Calculations on Al2AsP (P3m1) with DFT-PBEsol (remark: doubtful) yield a basal-plane linear expansion coefficient α⊥ at 300 K of 3.165 ppm/K and a c-axis coefficient of thermal expansion (CTE) at 300 K of 2.840 ppm/K.
With DFT-PBEsol, we obtain for Mg3Sb2 (P-3m1) (at 1 GPa) (remark: doubtful) a basal-plane linear expansion coefficient α⊥ at 300 K of 14.78 ppm/K and a c-axis coefficient of thermal expansion (CTE) at 300 K of 17.11 ppm/K. Experiment gives Mg3Sb2 (trigonal, CaAl2Si2-type, P-3m1) at ambient pressure a linear thermal expansion coefficient of 18.8 10⁻⁶/K (in the basal plane, 299 to 770 K, multi-temperature synchrotron powder XRD) and a linear thermal expansion coefficient of 24.2 10⁻⁶/K (along c, 299 to 770 K, multi-temperature synchrotron powder XRD).